{"formula": "Cs2K2ZnP2", "sg": "R-3m", "case": "(11-20) in-plane biaxial strain of +1.5%", "xc": "WC", "calculated minimum direct energy gap [eV]": 1.291}
{"formula": "Rh5Pd", "sg": "P4/mmm", "xc": "r2SCAN", "phonon-induced electrical resistivity parallel to the basal plane at 300 K [micro-ohm cm]": 8.008, "c-axis electron-phonon resistivity at 300 K [micro-ohm cm]": 9.835, "electron-phonon mass enhancement parameter λ": 0.444, "electronic mean free path at T = 300 K [nm]": 5.479}
{"formula": "GaAlNP", "sg": "P3m1", "xc": "vdW-DF-cx", "cell volume per atom [Å3/atom]": 16}
{"formula": "ordered Zn0.75Cd0.25O", "sg": "Pm-3m", "xc": "PBEsol", "near-Fermi-level density of states (DOS, window half-width ≈ 0.4 eV) [states/eV per atom]": 0.072, "arithmetic mean of the Voigt and Reuss shear moduli [GPa]": 59.46, "VRH Young's modulus [GPa]": 160.0, "maximum phonon frequency at Γ (simulation cell) [cm^-1]": 528.1, "VRH Poisson's ratio": 0.345, "polycrystalline P-wave velocity [km/s]": 5.886}
{"formula": "CuCd2InSe4", "sg": "Cm", "case": "(010) in-plane biaxial strain of +2%", "xc": "SOGGA11-X", "calculated band-gap energy [eV]": 2.3, "experimental value": "unstrained CuCd2InSe4 (alloy, F-43m): band gap = 1.05 eV"}
{"formula": "TiNbO4", "sg": "I-4m2", "case": "+1% uniaxial deformation along [001]", "xc": "PBEsol", "a-axis length [Å]": 3.891, "cell parameter along the c axis [Å]": 9.663, "ρ [g/cm^3]": 4.649, "average nearest-neighbor distance ⟨dNN⟩ [Å]": 1.986, "shortest Ti–neighbor distance in the first coordination shell [Å]": 1.986, "maximum first-shell Ti–neighbour separation r_max [Å]": 2.015}
{"formula": "ordered In0.25Al0.75As0.5Sb0.5", "sg": "R3m", "xc": "PBEsol", "compression modulus [GPa]": 58}
{"formula": "MnFeAs4", "sg": "P2/m", "xc": "r2SCAN", "remark": "doubtful: it relaxed to a cell whose proportions differ from the given one's by over 8%", "total magnetic moment per atom [μB per atom]": 0.3}
{"formula": "CaNi2Si2N", "sg": "I4/mmm", "xc": "MACE-MPA-0 (machine-learned potential)", "remark": "without LO-TO splitting", "highest phonon wavenumber at q = 0 (without LO–TO splitting) [cm^-1]": 738}
{"formula": "Ag3SiF7", "sg": "Cm", "case": "+3% biaxial strain in the (100) plane", "xc": "WC", "calculated band-gap energy [eV]": 1.1}
{"formula": "Sr2BaBN3", "sg": "P4/mmm", "xc": "PET-OMAD-S (machine-learned potential)", "cell volume per atom [Å3/atom]": 18}
{"formula": "MnHfO3", "sg": "R-3", "xc": "PBEsol+DMFT", "calculated band-gap energy [eV]": 4.3}
{"formula": "MnMo4", "sg": "R-3m", "xc": "PBEsol", "remark": "not the ground state; without LO-TO splitting", "highest phonon wavenumber at q = 0 (without LO–TO splitting) [cm^-1]": 237}
{"formula": "K2HSI", "sg": "P21/m", "xc": "LDA", "calculated minimum direct energy gap [eV]": 3.513}
{"formula": "K2LiGaF6", "sg": "Fm-3m", "xc": "r2SCAN", "low-frequency dielectric constant": 7}
{"formula": "TiSi3O8", "sg": "Cmmm", "xc": "r2SCAN", "cell volume per atom [Å3/atom]": 8}